Q: What does hybrid DFT (HSE06) give for NaAlSn2P4 in I-4, No. 82?
A: The calculated band gap is 1.46 eV.

Task: estimate the r²SCAN+rVV10 result for LiH2AsO4 in Ama2.
Answer: calculated band gap 4.56 eV

Q: What does hybrid DFT (HSE06) give for Pb2ZrSn4F16 in C2/c, No. 15?
A: The calculated band gap is 5.04 eV.

Task: estimate the hybrid DFT (HSE06) result for GaNbO4 in P2/c.
Answer: calculated band gap 4.70 eV

Task: estimate the hybrid DFT (HSE06) result for ordered Mg0.5Zn0.5GeO3 in R3, No. 146.
Answer: calculated band gap 5.08 eV

Q: What does hybrid DFT (HSE06) give for orthorhombic SiS2?
A: The calculated band gap is 3.84 eV.

Task: estimate the hybrid DFT (HSE06) result for Mg2AlSbTe2 in Imm2, No. 44.
Answer: calculated band gap 2.71 eV

Task: estimate the hybrid DFT (HSE06) result for MgSnN2 in Pmc2_1, No. 26.
Answer: calculated band gap 2.17 eV
Experiment gives MgSnN2 (alloy, Fm-3m) a band gap of 2.3 eV.